DFT results

[r²SCAN] MgGeO2 (C2/m): theoretical band gap = 2.74 eV
[LDA] ordered Si0.5Sn0.5 (Cm, #8), +1.5% biaxial strain in (001), no Poisson relaxation: density of states within about 0.2 eV of the Fermi level = 0.058 states/eV per atom
[PET-MAD-S 1.6 (machine-learned potential)] KLuS2 (R-3m): volume = 24.5 Å³ per atom [experiment: volume = 24.61 Å³/atom (301 K, diffraction)]
[PBE] ordered Ba0.8Ca0.2ZrO3 (Cmmm, #65), uniaxial [001] strain of +1%: longest distance from Ba to its first shell of neighbours = 3.096 Å, mean transverse strain = -0.205 %
[LDA] ordered Hf0.5Zr0.5O2 (P-4m2, #115): density = 8.623 g/cm³, mean distance to the nearest neighbour = 2.060 Å, lattice constant a = 3.547 Å, lattice constant c = 5.107 Å, mean distance from the Zr site to its 4 nearest neighbours = 2.064 Å
[mBJ] ordered AlP0.5As0.5 (R3m, #160): hole mass (harmonic mean over directions) = 0.345 m_e
[PBEsol] WTi2VO8 (C222, #21), uniaxial [010] strain of +1.2%: volume = 11.4 Å³ per atom
[LDA] palladium monoselenide (F-43m, #216) (remark: doubtful: it includes the strain energy of another functional's geometry): energy relative to the P42/m structure = 256.4 meV/atom
[PBE+D3(BJ)] TaWSe4 (C2/m, #12), +1.5% isotropic strain within the (100) plane: longest distance from W to its first shell of neighbours = 2.561 Å, strain normal to the (100) plane = -0.468 %
[PBEsol] Ba2HfZrO6 (P4/mmm) (remark: doubtful): hole mass (harmonic mean over directions) = 1.192 m_e
[PBE] hexagonal close-packed aluminium, -2.4% isotropic strain within the (0001) plane (remark: without LO-TO splitting): highest zone-center phonon frequency = 296 cm⁻¹
[PBEsol] cristobalite-type boron arsenate, +3% biaxial strain in (110), no Poisson relaxation: mean distance to the nearest neighbour = 1.519 Å, shortest distance from B to its first shell of neighbours = 1.480 Å, longest distance from B to its first shell of neighbours = 1.480 Å